r²SCAN run on CuZn2GaTe4 [Pmn21] finished: volume = 27.9 Å³/atom
r²SCAN run on sodium metathioborate [I-42d] finished: volume = 16.5 Å³/atom; vs experimental value: NaBS2 (R-3c): volume 20.65 Å³/atom (diffraction)
r²SCAN run on BaVF7 [Pa-3] finished: volume = 12.8 Å³/atom
r²SCAN+rVV10 run on Ca9Sb2Te6 [P-31m] finished: volume = 34.4 Å³/atom
HSEsol run on CaZn2Sb2 [P-3m1] finished: volume = 24.9 Å³/atom; vs experimental value: volume 25.50 Å³/atom (diffraction)
r²SCAN run on Sc3Zr2B8Bi2 [P-6m2] finished: volume = 13.9 Å³/atom
r²SCAN run on Rb2MgAuAs [Cmcm] finished: volume = 31.6 Å³/atom
r²SCAN run on ScHf3ZrC2N3 [Cmmm] finished: volume = 12.0 Å³/atom